α-Nb2C (space group Pnma) | BLYP | lattice parameter along the a axis 11.113 Å | lattice constant b 3.140 Å | unit-cell parameter c 5.029 Å
monoclinic Bi2O3 | HSEsol | formation enthalpy -1.17 eV/atom [experimental value: formation enthalpy = -577 kJ/mol (298 K)]
NaMgF3 (space group Pnma) | HSE06+D3 | theoretical minimum vertical gap between the valence and conduction bands 9.54 eV
rutile MgF2 | r²SCAN0 (remark: the highest of several in any direction) | wavenumber of the LO mode at the zone centre 639 cm^-1
Be3Mn4Si3O12S (space group P-43n) | r²SCAN | formation enthalpy -2.61 eV/atom
Ba4Cu3Ge20 (space group Pm-3n) | r²SCANh | mean atomic volume 22.5 Å³ per atom [experimental value: volume = 22.53 Å³/atom (diffraction)]
BaMgF4 (space group Cmc21) | HSE06+D3 | high-frequency dielectric constant 2.18
β-SeCl4 | r²SCAN+rVV10 | mean atomic volume 26.3 Å³ per atom [experimental value: volume = 27.18 Å³/atom (diffraction)]
Tl3AsSe3 (space group R3m) | AM05 | mean atomic volume 29.0 Å³ per atom [experimental value: volume = 28.50 Å³/atom (diffraction)]
alpha′-Ga2S3 (space group Cc) | HSEsol (remark: the highest polar mode's) | TO phonon frequency at Γ 415 cm^-1 [experimental value: Ga2S3 (γ, F-43m): zone-centre TO phonon = 9.45 THz (298 K, infrared reflectivity)]
cubic BP | r²SCAN | lattice parameter along the a axis 4.535 Å [experimental value: a = 4.538 Å (zincblende, 298 K)]
orthorhombic LiGaSe2 | rev-vdW-DF2 | lattice parameter along the a axis 6.908 Å | lattice constant b 8.262 Å | unit-cell parameter c 6.617 Å [experimental value: a = 6.832, b = 8.237, c = 6.535 Å (diffraction, on the paper's own axes)]
CsLaP4O12 (space group P21) | optB88-vdW | mean atomic volume 16.4 Å³ per atom [experimental value: volume = 16.23 Å³/atom (293 K, diffraction)]
diopside (CaMgSi2O6) | HSE06+D3 | shear modulus (isotropic average) 76.6 GPa | E_iso 190 GPa | ν_iso 0.239 | elastic stiffness coefficient c11 228 GPa | elastic stiffness coefficient c12 80.7 GPa | elastic stiffness coefficient c13 63.8 GPa [experimental value: shear modulus = 67.09 GPa (diopside, single crystal, 298 K, Hill average from single-crystal elastic constants, Brillouin scattering), Young's modulus = 160.3 GPa (diopside), Poisson's ratio = 0.26 (diopside, isotropic mean value for mineral)]
CdI2-type PdTe2 | rev-vdW-DF2 | theoretical band gap Eg 0.00 eV [experimental value: band gap = 0 eV (a metal, no gap)]
HgIn2Te4 (space group I-42m) | HSE | bulk modulus K 25 GPa [experimental value: bulk modulus = 29.9 GPa (defect stannite, single crystal, 77 K or room temperature, ultrasonic pulse superposition)]
OsAl2 (space group I4/mmm) | HSEsol | theoretical band gap Eg 0.96 eV
rock-salt NaF (space group Fm-3m) | GGA-PBEsol | mean atomic volume 12.4 Å³ per atom [experimental value: volume = 12.44 Å³/atom (303 K, diffraction)]
Bi2Ge3O9 (space group P63/m) | BLYP | bulk modulus K 31 GPa
yellow-phase CsSnI3 (space group Pnma) | BLYP | formation enthalpy -1.00 eV/atom
Ba3V4O13 (space group C2/c) | r²SCAN+rVV10 | cohesive energy per atom 6.15 eV/atom
AlSb | revPBE | TO phonon frequency at Γ 300 cm^-1 [experimental value: zone-centre TO phonon = 319 cm⁻¹ (zincblende)]
SrHfO3 (space group Pnma) | BEEF-vdW | lattice parameter along the a axis 5.858 Å | lattice constant b 8.246 Å | unit-cell parameter c 5.823 Å [experimental value: a = 4.069 Å (perovskite, pseudocubic cell, on the paper's own axes)]
cryolite-type K3YF6 (space group P21/c) | r²SCANh | formation enthalpy -3.61 eV/atom
Er (space group P63/mmc) | r²SCAN+rVV10 | mean atomic volume 30.5 Å³ per atom [experimental value: volume = 30.64 Å³/atom (diffraction)]
ilmenite-type MgTiO3 | HSEsol | bulk modulus K 189 GPa [experimental value: bulk modulus = 161 GPa (single crystal, high-pressure single-crystal X-ray diffraction)]
gillespite (BaFeSi4O10) | DFT-LDA | site-resolved spin magnetic moment of Fe 3.25 Bohr magnetons
Ge | MS2 | shear modulus (isotropic average) 54.9 GPa | E_iso 132 GPa | ν_iso 0.204 | elastic stiffness coefficient c11 128 GPa | elastic stiffness coefficient c12 47.3 GPa | elastic stiffness coefficient c13 47.3 GPa [experimental value: shear modulus = 54.6 GPa, Young's modulus = 132 GPa, Poisson's ratio = 0.278 (diamond cubic, 125 to 375 K), C11 = 128.35 GPa (single crystal, 298 K), C12 = 48 GPa (diamond)]
iodargyrite (AgI), using the r2SCAN-rVV10 relaxed structure | HISS | theoretical minimum vertical gap between the valence and conduction bands 2.96 eV [experimental value: band gap = 2.8 eV (wurtzite, 300 K)]
KEuGeS4 (space group P21) | PBE+D3 (remark: the same as without the splitting, since it is a metal in PBE+D3) | ω_max(Γ) with LO-TO splitting 400 cm^-1
hexagonal HfB2 | r²SCAN+rVV10, corrected for spin-orbit coupling | formation enthalpy -1.09 eV/atom [experimental value: formation enthalpy = -329 kJ/mol (298 K)]
diaspore (AlO(OH)) (space group Pnma) | r²SCAN | cohesive energy per atom 5.39 eV/atom